tetragonal Lu₂ScInO in P4/mmm, no. 123 was studied in r2SCAN+rVV10, where its E_form equals -1.56 eV atom⁻¹. Within DFT (LDA), TiCuGe in P4/nmm (on the lattice of ZrCuGe) is found to have a density of states within about 0.2 eV of the Fermi energy of 0.619 states/eV per atom. Ag5Sn in C2 was studied in DFT (r2SCAN), where its E_form equals 0.01 eV atom⁻¹. tetragonal SrPdCuGe₂ in I-4m2, no. 119 (pressure: 4 GPa) was studied in PET-OMAD-S (machine-learned potential), where its volume per atom equals 17.9 Å^3/atom. Within hybrid DFT (HSE06), RbLiSnCl6 in P312 (+1.6% biaxial strain in the (0001) plane) is found to have a calculated min. direct gap of 4.493 eV, a total energy per atom referenced to zero strain of 1.293 meV atom⁻¹ and a mean in-plane stress (negative in compression) of 0.415 GPa. orthorhombic NbVC in Cmmm, no. 65 was studied in PET-MAD-S 1.6 (machine-learned potential) (remark: without LO-TO splitting), where its top zone-centre optical mode equals 713 cm⁻¹. Within PET-OMat-S+D3(BJ) (machine-learned potential), Zn3Cd2In2S8 in F222 (remark: without LO-TO splitting) is found to have a top zone-centre optical mode of 329 cm⁻¹. Within DFT-PBEsol, rhombohedral Cs₂Na₂HgAs₂ in R-3m, no. 166 is found to have a lowest optical-branch frequency at the BZ center (negative for an imaginary mode) of 30.20 cm⁻¹. orthorhombic Pt₂PdAl in Fmmm, no. 69 was studied in WC, where its density of states within about 0.4 eV of the Fermi energy equals 0.558 states/eV per atom. Within DFT (r2SCAN), triclinic ZnGa₂STe₂Se in P1, no. 1 is found to have a maximum phonon frequency at Γ (simulation cell) of 318.0 cm⁻¹ and an E_mix (ref. ZnGa₂SSe₃ and ZnGa₂STe₃, both P1) of 13.71 meV atom⁻¹. tetragonal InGa₃P₂Sb₂ in P-4m2, no. 115 ((001)-plane biaxial strain: -1%) was studied in DFT (r2SCAN), where its volume per atom equals 25.5 Å^3/atom. hexagonal SrPt₂Cu₃ in P6/mmm, no. 191 (keeping the SrPt₂Au₃ lattice) was studied in hybrid DFT (HSE06), where its calculated band gap equals 0.00 eV. Within PET-OMAD-S (machine-learned potential), rhombohedral NaHSe in R3m, no. 160 is found to have a volume per atom of 18.8 Å^3/atom. Within DFT-PBEsol, stannite Cu2HgSnSe4 in I-42m is found to have a volume per atom of 24.1 Å^3/atom. Experimentally, it has a volume of 24.25 Å³/atom (diffraction). Within vdW-DF, tetragonal YCoSi in P4/nmm, no. 129 is found to have a magnetic moment per atom of 0.06 Bohr magnetons per atom. trigonal ZrPt₂S₂Te₄ in P3m1, no. 156 ((0001)-plane biaxial strain: +0.75%) was studied in rVV10, where its lowest optical-branch frequency at the BZ center (negative for an imaginary mode) equals 24.63 cm⁻¹.